DFT results

BaMg₂Au(112̄0) [R3m], 9.6 Å film
functional: AM05
remark: doubtful: it includes the strain energy of another functional's geometry
surface energy: 0.79 J/m2

In3GaAs4 [Cm], Al substituting for Ga (site 1 of 2), 1 in 6
functional: LDA
remark: doubtful: it includes the strain energy of another functional's geometry
substitution energy: -0.35 eV

Hf5CN4 [C2/m], (100) surface, 9.2 Å film
functional: MACE-MPA-0 (machine-learned potential)
surface energy: 2.49 J/m2

ZnS [Cm], Re substitutional on Zn (Re_Zn) (site 3 of 5), 1 in 15
functional: PBEsol
remark: doubtful: the moment doesn't fit the electron count, so bands are partly filled on this k-mesh
theoretical widest gap near the Fermi level: 0.993 eV
theoretical gap between filled and empty levels: 0.000 eV
experimental value: undoped ZnS (phase not stated): band gap = 3.6 eV (300 K)

HfNbPd(100) [P4/nmm], 5.1 Å film
functional: HSE06
theoretical band gap: 0.00 eV

InTeS(010) [Cmcm], 13.8 Å film
functional: PBEsol
mean distance to the nearest neighbour: 2.697 Å
distance between the film's outermost nuclei: 13.32 Å
shortest distance between two atoms: 2.541 Å

Gd₃Ni₃AlGa₂ [Amm2]
functional: SevenNet-0 (machine-learned potential)
shear modulus (Hill average): 21.59 GPa
Young's modulus (Hill average): 60.15 GPa
highest zone-centre vibration of the computed cell: 244.8 cm⁻¹
energy of mixing from GdNiAl and GdNiGa in the P-62m structure: -6.636 meV/atom
Poisson's ratio (Hill average): 0.393
longitudinal speed of sound in a polycrystal: 3.878 km/s

Y₈As₄PSe₃ [R3̄m]
functional: PBEsol
density of states within about 0.4 eV of the Fermi level: 0.286 states/eV per atom

TiMo₅PtAl [Pmm2]
functional: r2SCAN
lattice constant a: 4.956 Å
lattice constant b: 5.000 Å
lattice constant c: 4.969 Å
density: 10.11 g/cm³
mean distance to the nearest neighbour: 2.529 Å
mean distance from Mo to its 14 nearest neighbours: 2.891 Å

RbLiPbCl₆(112̄0) [P312], 13.2 Å film
functional: r2SCAN
ionization energy: 6.81 eV

Ti₃CoS₆(112̄0) [R3̄], 11.5 Å film
functional: LDA
density of states within about 0.2 eV of the Fermi level: 0.527 states/eV per atom

AgAlS2 [Pna21]
functional: HISS
theoretical smallest direct gap: 3.894 eV
experimental value: AgAlS2 (I-42d): band gap = 3.19 eV (single crystal, 300 K, thermoreflectance)

NiNb2S4Se2 [C2/m]
functional: LDA
density of states within about 0.4 eV of the Fermi level: 0.210 states/eV per atom

MoPd₂Si₃(110) [Pmc2₁], 9.6 Å film
functional: vdW-DF2
remark: doubtful: it includes the strain energy of another functional's geometry
surface energy: 1.30 J/m2

thortveitite-type Ca₂As₂O₇ [C2/m], Ge substitutional on As (Ge_As), 1 in 6
functional: r2SCAN+D3(BJ)
remark: doubtful: it includes the strain energy of another functional's geometry
substitution energy: 1.17 eV

TaNi₂AlGe₂ [I4mm]
functional: r2SCAN
energy of formation: -0.15 eV/atom

NbVMo₂F₁₂ [I4/mmm]
functional: r2SCAN
remark: not the ground state; doubtful: two programs disagree under PBEsol
net moment: 0.47 μB/atom

HfTi₂C₂N(110) [I4mm], 4.4 Å film
functional: r2SCAN+SOC
density of states within about 0.2 eV of the Fermi level: 0.285 states/eV per atom

PtAg₃(112̄0) [R3̄m], 4.2 Å film
functional: HSE06
remark: doubtful: it includes the strain energy of another functional's geometry
surface energy: 1.22 J/m2

Au₅In₂ [C2/c]
functional: HSE06
density of states within about 0.4 eV of the Fermi level: 0.240 states/eV per atom

Tl₂PbZrSe₄ [C2/c], Sc substitutional on Zr (Sc_Zr), 1 in 4
functional: HSE06
remark: doubtful: it includes the strain energy of another functional's geometry
substitution energy: 0.24 eV

L12 TiRh₃, Y substitutional on Ti (Y_Ti), 25% Y
functional: PBEsol
density of states within about 0.4 eV of the Fermi level: 0.926 states/eV per atom

PdSnTeSe₃ [P2₁]
functional: MS-B86bl
remark: doubtful: it includes the strain energy of another functional's geometry
energy of formation: -0.15 eV/atom

MgZrN2 [I41/amd], (110) surface, 7.9 Å film
functional: HSE06
surface energy: 2.83 J/m2